Computed values

barium indium uranium oxide Ba$_3$In$_2$UO$_9$ (space group P-3m1) by HSE06 -> calculated band gap 3.20 eV
rubidium bismuth telluride RbBiTe$_2$ (space group R-3m) by r2SCAN+rVV10 -> calculated band gap 1.38 eV
RbSrPSe$_2$S$_2$ (space group Pnma) by r2SCAN+rVV10 -> calculated band gap 2.45 eV
sodium tin arsenide Na$_2$SnAs$_2$ (space group Cmc2$_1$) by G0W0 with spin-orbit coupling -> calculated band gap 0.52 eV
sodium protactinium oxide NaPa$_3$O$_8$ (space group C2/m) by r2SCAN+rVV10 -> calculated band gap 3.38 eV
ordered NaGa0.5Al0.5SiO4 (space group No. 81) by r²SCAN -> calculated band gap 5.20 eV
IrPSe (space group Pmn21) by HSE06 -> calculated band gap 1.46 eV
ICl (space group P2$_1$/c) by HSE06+D3 -> calculated band gap 2.84 eV
manganese chloride Mn$_3$Cl$_8$ (space group P2) by HSE06 -> calculated band gap 1.39 eV
KAuPo (space group I-4m2) by r2SCAN+rVV10 -> calculated band gap 0.00 eV
Ti3NbAs2 (space group Immm) by r²SCAN -> calculated band gap 0.00 eV
NaSr$_2$Ge$_2$N$_2$ (space group P2$_1$/m) by r2SCAN+rVV10 -> calculated band gap 0.00 eV
gamma′-GaSe (space group R-3m) by HSE06 -> calculated band gap 1.70 eV [experiment: GaSe (P-6m2): band gap 1.98 eV (modulated reflectance at room temperature)]
cesium strontium bromide CsSrBr$_3$ (space group Pnma) by r2SCAN+rVV10 -> calculated band gap 5.26 eV
Ba$_4$SbTe$_2$F$_7$ (space group P3m1) by HSE06+D3 -> calculated band gap 1.54 eV
lithium strontium gallium nitride LiSrGaN$_2$ (space group P2/m) by DD-r2SCANH with spin-orbit coupling -> calculated band gap 2.58 eV
Hg$_3$Te$_2$I$_2$ (space group C2) by r²SCAN -> calculated band gap 1.90 eV [experiment: Hg3Te2I2 (C2/c): band gap 1.93 eV (direct)]
Na$_5$LiB$_2$P$_4$ (space group P-1) by r2SCAN+rVV10 -> calculated band gap 2.43 eV
Na3PS4 (space group I-43m) by PBEsol -> calculated band gap 2.12 eV [experiment: Na3PS4 (P-421c): band gap 4.05 eV (powder, UV-vis diffuse reflectance)]
VSbO4 (space group P21/m) by HSE06 -> calculated band gap 3.12 eV
Ba(ClO$_3$)$_2$·H$_2$O (space group C2/c) by HSE06 -> calculated band gap 7.10 eV
potassium bismuth molybdenum oxide K$_5$BiMoO$_4$ (space group P-1) by r²SCAN -> calculated band gap 0.89 eV
La$_3$MgO$_4$N (space group P4/mmm) by HSE06 -> calculated band gap 1.46 eV
ordered SnI$_{1.5}$Br$_{0.5}$ (space group R-3m) by HSE06 -> calculated band gap 2.24 eV
Na$_2$CaSbH (space group P4/mmm) by HSE06 -> calculated band gap 1.07 eV
strontium zirconium nitride SrZrN$_2$ (space group P4/nmm) by DD-r2SCANH with spin-orbit coupling -> calculated band gap 2.69 eV
Rb$_2$SrP$_2$O$_7$ (space group C2/c) by HSE06 -> calculated band gap 6.59 eV
BiMgO(BO$_3$) (space group Pbcn) by HSE06 -> calculated band gap 4.23 eV
CuPO$_2$F$_2$ (space group Cmcm) by HSE06 -> calculated band gap 3.71 eV
Fe$_3$V$_3$AsTe$_3$ (space group R3m) by HSE06 -> calculated band gap 0.00 eV
CuCdTeI (space group P3m1) by HSE06 -> calculated band gap 1.93 eV
lanthanum aluminum oxide La$_3$AlO$_6$ (space group Cmc2$_1$) by r²SCAN -> calculated band gap 4.72 eV